DFT-PBEsol run on Se₄SnTi, point defect Bi_Se (next to 1 Sn and 2 Ti) in a sheet, 12.5% Bi substitution finished: height between the outermost atoms = 3.754 Å, mean distance from the doped site to its 3 nearest neighbours = 2.909 Å, change in area per atom = 5.301 %
HSE06@PBE run on S₂Sr in No. 140, point defect V_S⁰, periodic cell with 24 atoms finished: computed widest gap near the Fermi level = 2.555 eV, computed gap between filled and empty levels = 2.555 eV; vs experiment: S2Sr (C2/c): band gap 2.47 eV (nanostructure, diffuse reflectance)
DFT-PBEsol run on Ge₂Si₂TaTi in No. 5 finished: density of states within about 0.4 eV of the Fermi level = 0.308 states/eV per atom
DFT (LDA) run on CGe₅Si₂ in No. 156, point defect V_Si⁰ (next to 4 Ge), (0001) biaxial strain ε = -0.5% (indexed on the ordered crystal's axes), 32 atoms per cell finished: density of states within about 0.4 eV of the Fermi level = 0.210 states/eV per atom
revPBE run on Se₂W, two-dimensional crystal finished: electron affinity = 3.51 eV
DFT-PBE run on CoF3 in R-3c, (10-10) surface, 4.4 Å film (remark: not the ground state; doubtful) finished: net magnetic moment = 1.00 μB/atom
HSE06@PBE run on CdSe, slab model of the (110) surface, thickness of about 9 Å, with substitution of the outermost Se by Te finished: electron affinity = 3.86 eV
DFT-PBEsol run on stannite Cu₂HgSiTe₄ in No. 121, point defect B_Si, 1 in every 4 substituted finished: lattice constant a = 6.055 Å, mean distance from the doped site to its 4 nearest neighbours = 2.306 Å, change in volume per atom = -2.366 %